compound; space group; method; remark; bulk modulus B0 [GPa]; measured
trigonal MgGeNP; P3m1; MACE-MPA-0 (machine-learned potential); -; 101; -
tetragonal TiAl2MgO6; P4/mmm; MACE-MPA-0 (machine-learned potential); -; 192; -
tetragonal Co6TaTi; P4/mmm; DFT (LDA); -; 277; -
Ru; Fm-3m; DFT-PBE; -; 306; Ru (hcp, P63/mmc): bulk modulus 348 GPa (powder, 300 K, diamond-anvil cell x-ray diffraction)
tetragonal ordered K0.5Rb0.5H; P4/mmm; DFT-PBE; -; 14; -
Zn2AsBr; P3m1; DFT (LDA); -; 42; -
tetragonal ordered InP0.5As0.5; P-4m2; GFN1-xTB (tight binding); -; 60; -
orthorhombic W3TaSi8; Cmmm; PET-OMAD-S (machine-learned potential); -; 205; -
hexagonal MoSiC2; P63mc; PET-OMat-S (machine-learned potential); -; 199; -
α-quartz SiO2; P3221; PBE+D3(BJ); -; 50; bulk modulus 36 GPa (quartz, 298 K)
Zr2TiN3; P-3m1; MACE-MPA-0 (machine-learned potential); -; 257; -
rhombohedral ordered ScGa0.5Al0.5O3; R3; MACE-MPA-0 (machine-learned potential); -; 175; -
monoclinic Ni2CoB3; C2/m; MACE-MPA-0 (machine-learned potential); -; 258; -
monoclinic SbAl3PAs3; Pm; DFT-PBEsol; -; 52; -
GeAs2STe3; R3m; DFT (LDA); -; 48; -
trigonal ordered In0.5Al0.5N; P3m1; DFT-PBEsol; -; 162; -
trigonal ordered In0.75Ga0.25Te; P3m1; PET-OMAD-S+D3(BJ) (machine-learned potential); -; 31; -
rhombohedral Si4Ge5C; R3m; PET-MAD-S 1.6 (machine-learned potential); -; 87; -
rock-salt MgS; Fm-3m; PET-MAD-S 1.6+D3(BJ) (machine-learned potential); -; 85; bulk modulus 78.9 GPa (powder, high-pressure equation of state)
tetragonal Ni3Cu3FeMn; P-4m2; PET-OMat-S (machine-learned potential); -; 152; -
rock-salt InSb; Fm-3m; MACE-MPA-0 (machine-learned potential); -; 46; InSb (zincblende, F-43m): bulk modulus 48 GPa (low-temperature limit)
tetragonal ordered TiPtGe0.5Si0.5; P-4m2; DFT (LDA); -; 183; -
cubic AuNa3O; Pm-3m; PW91; -; 32; -
MnFe2Si; Fm-3m; DFT-PBE; not the ground state; 239; -